Calculated properties

Calculations on F1 K2 O3 Sb1 (space group I4mm) with HSE yield a directionally averaged hole effective mass (harmonic mean) of 1.300 m_e. With HSE, we obtain for RuGa2 (space group Fddd) (+1.5% biaxial strain in the (001) plane) a calculated Eg of 0.7 eV. In the lab, unstrained RuGa2 (Fddd) shows an optical gap of 0.85 eV (298 K). Calculations on Ga1 Si1 Zr6 (space group P6̄m2) with N12 yield a calculated Eg of 0.0 eV. Calculations on CsPN2 (space group Fd-3m) with PET-OMat-S (machine-learned potential) yield a VRH shear modulus G of 115.5 GPa, an E_VRH of 281.6 GPa, a single-crystal elastic constant C11 of 263.1 GPa, a single-crystal elastic constant C12 of 118.6 GPa, a single-crystal elastic constant C44 of 158.3 GPa and a Hill-averaged Poisson ratio of 0.219. With GGA-PBEsol, we obtain for bismuth oxyselenide (space group I4/mmm) (remark: without LO-TO splitting) a highest optical phonon frequency at Γ of 433 1/cm. With GGA-PBEsol, we obtain for BeHg2Zn2Te5 (space group R3m) a bulk modulus of 47 GPa. With GGA-PBEsol, we obtain for Ga1 Ge1 O3 (space group P3̄1m) (-2.4% uniaxial strain along [11-20]) (remark: without LO-TO splitting) a highest optical phonon frequency at Γ of 777 1/cm. Calculations on Cu1 Mg1 Si2 Sr1 (space group I4̄m2) with GGA-PBEsol yield a DOS near EF (about ±0.2 eV) of 0.236 states/eV per atom, a VRH shear modulus G of 50.48 GPa, an E_VRH of 122.2 GPa, a single-crystal elastic constant C11 of 123.7 GPa, a single-crystal elastic constant C12 of 40.54 GPa and a single-crystal elastic constant C13 of 40.69 GPa. Calculations on C1 Mo2 N1 Zr2 (space group P2/m) with SevenNet-0 (machine-learned potential) yield a VRH shear modulus G of 72.18 GPa, an E_VRH of 194.2 GPa, a Hill-averaged Poisson ratio of 0.345, a polycrystalline longitudinal elastic wave velocity vl of 6.303 km/s, a transverse wave speed cT in a polycrystalline solid of 3.064 km/s and a Debye characteristic temperature from elastic data of 421.2 K. With GGA-PBEsol, we obtain for L12 AuNi₃ a V/N of 12 Å3/atom. With LDA, we obtain for Mo3 Ni1 (space group Cmmm) a V/N of 14 Å3/atom. With DD-RSH-CAM, we obtain for As1 H1 Sr1 (space group P2₁/m) (-1.6% biaxial strain in the (010) plane) a calculated direct gap Eg,dir of 1.533 eV. With HSE, we obtain for Ag1 La1 Se1 Sr1 Te2 (space group Cmcm) a calculated direct gap Eg,dir of 2.002 eV. With SevenNet-0 (machine-learned potential), we obtain for Mg2 S3 Te1 Zn2 (space group Cm) a minimum optical phonon frequency ω_min at the Γ point (imaginary modes negative) of 55.37 1/cm. Calculations on Ga3 Pt2 Y1 (space group P6/mmm) with r²SCAN yield an E_f of -0.9 eV atom⁻¹. Calculations on In1 La2 Sn1 (space group P4/mmm) (on the lattice of La2InGa) with r²SCAN yield a minimum optical phonon frequency ω_min at the Γ point (imaginary modes negative) of 62.57 1/cm. Calculations on Na1 S2 Tl1 (space group R3m) with GGA-PBEsol yield a minimum optical phonon frequency ω_min at the Γ point (imaginary modes negative) of 96.66 1/cm, an orientation-averaged phonon thermal conductivity at room temperature of 1.430 W/m-K, a κL perpendicular to c at room temperature of 1.632 W/m-K, a lattice thermal conductivity in the c direction at room temperature of 1.028 W/m-K and an average κL at room temperature (isotopically pure) of 1.431 W/m-K. Calculations on PbZn3Se2Te2 (space group Cm) with MS0 yield a directionally averaged hole effective mass (harmonic mean) of 0.489 m_e. With r²SCAN, we obtain for LaSrPdAg (space group Amm2) a theoretical density of 6.474 g/cm^3, an average nearest-neighbour interatomic distance of 3.004 angstrom, an a-axis lattice constant of 4.950 angstrom, a unit-cell edge length b of 4.094 angstrom, a c lattice constant of 11.16 angstrom and an average of the 7 shortest interatomic distances from the La site of 3.208 angstrom. Calculations on As2 Ga1 In5 Sb4 (space group C2) with r²SCAN (remark: without LO-TO splitting) yield a highest optical phonon frequency at Γ of 215 1/cm. Calculations on PbSnS2 (space group R-3m) with WC yield a V/N of 25 Å3/atom. With GGA-PBEsol, we obtain for AlB2-type ScB2 (space group P6/mmm) a V/N of 10 Å3/atom. In the lab, ScB2 (P6/mmm) shows a volume of 10.08 Å³/atom (diffraction). With GGA-PBEsol, we obtain for Ga2Al2PAs3 (space group Fmm2) (+1.5% biaxial strain in the (001) plane) a V/N of 22 Å3/atom. Calculations on Ge1 O8 Si3 (space group P2) with r²SCAN yield an average nearest-neighbor distance around Ge (CN = 6) of 1.874 angstrom and an average nearest-neighbor distance around Si (CN = 6) of 1.790 angstrom.